Formula & Space group & System & Theory & Remark & Result & experimental value \\
\hline
Se4 Sn1 Ti1 & No. 164 & - & PBE & - & density of states at the Fermi level 0.182 states/eV per atom & - \\
Al3 Co6 Ta1 Ti2 & No. 25 & (001) in-plane biaxial strain of +0.5% & PBEsol & - & longest distance from Ta to its first shell of neighbours 2.780 Å; strain normal to the (001) plane -0.555 % & - \\
Al2 Sb7 Sc5 & No. 12 & - & PBE & - & density of states within about 0.4 eV of the Fermi level 0.366 states/eV per atom & - \\
LaF3 & Pnma & +1% uniaxial strain along [100], other dimensions held & PBE & - & lowest optical phonon at the zone centre (negative if imaginary) 74.38 cm⁻¹ & - \\
rock salt scandium nitride & No. 225 & +1.5% [001] uniaxial strain & WC & - & density of states within about 0.2 eV of the Fermi level 0.026 states/eV per atom; energy relative to the unstrained cell 2.789 meV/atom; uniaxial stress, positive in tension 5.257 GPa & - \\
Mn1 Ni1 P2 S6 & - & two-dimensional structure, uniaxial strain of +2% parallel to the shortest primitive vector, no Poisson relaxation & PBE & - & mean distance to the nearest neighbour 2.149 Å; height between the outermost atoms 3.155 Å; shortest distance from Mn to its first shell of neighbours 2.601 Å; longest distance from Mn to its first shell of neighbours 2.627 Å & - \\
Ca1 Li1 Sb1 & No. 129 & - & WC & doubtful & mean electron mass 0.18 m_e & - \\
Hf2 N5 Nb1 Zr2 & No. 139 & (110) in-plane biaxial strain of -2% & PET-OMat-S (machine-learned potential) & - & volume 11 Å³/atom & - \\
Cl3 Cs1 Cu2 & No. 63 & - & PBEsol & - & volume 26 Å³/atom & volume 26.35 Å³/atom (diffraction) \\
Mg1 Se2 Zn1 & No. 8 & +2.4% strain along [001], no Poisson relaxation & PBEsol & - & mean distance to the nearest neighbour 2.493 Å; shortest distance from Mg to its first shell of neighbours 2.555 Å; longest distance from Mg to its first shell of neighbours 2.620 Å & - \\
hafnium oxide & No. 29 & - & SevenNet-0 (machine-learned potential) & - & volume 11 Å³/atom & HfO2 (P21/c): volume 11.53 Å³/atom (diffraction) \\
HfGeO4 & P-4m2 & - & MACE-MPA-0 (machine-learned potential) & without LO-TO splitting & top optical phonon 708 cm-1 & - \\
HZO & No. 7 & - & PBE0@PBE & - & calculated band gap 6.4 eV & - \\
O4 Si1 Sn1 & No. 5 & (010) in-plane biaxial strain of -2.4% & PBE+D3(BJ) & - & mean in-plane stress, positive in tension -1.227 GPa & - \\
Br10 Cl1 I1 Rb12 & No. 12 & under 1.5 GPa & AM05 & - & mean electron mass 0.32 m_e & - \\
H1 S3 Ta1 & No. 160 & under 2 GPa & MS2 & - & density of states within about 0.2 eV of the Fermi level 0.264 states/eV per atom & - \\
PbSnO3 & Amm2 & - & PBE & without LO-TO splitting & top optical phonon 606 cm-1 & - \\
Al7 As5 P2 & No. 160 & - & PBE & - & hole mass (harmonic mean over directions) 0.275 m_e & - \\
C2 Si1 Sn1 & No. 186 & -1% [0001] uniaxial strain & LDA & doubtful: it includes the strain energy of another functional's geometry & energy relative to the unstrained cell -2.905 meV/atom & - \\
iron(II) sulfide & No. 129 & - & PBE+D3(BJ) & - & lattice constant a 3.567 Å; lattice constant c 4.851 Å; density 4.729 g/cm³; mean distance to the nearest neighbour 2.158 Å & a = 3.679 Å (mackinawite), density 4.3 g/cm³ (mackinawite, natural mineral, minor Ni, calculated from X-ray cell) \\
Al5 Au1 W2 & No. 123 & (001) in-plane biaxial strain of +1.5% & PBE & - & strain normal to the (001) plane -0.884 % & - \\
S1 Sb1 Sc1 Te2 & No. 8 & - & PET-OMAD-S (machine-learned potential) & - & lowest optical phonon at the zone centre (negative if imaginary) 44.51 cm⁻¹ & - \\
GaSn & P63/mmc & - & PBE & - & lattice constant a 4.412 Å; lattice constant c 5.941 Å; density 6.249 g/cm³; mean distance to the nearest neighbour 2.949 Å & - \\
dolomite (CaMgC2O6) & - & - & HSE06@PBE & - & calculated smallest direct gap 7.728 eV & - \\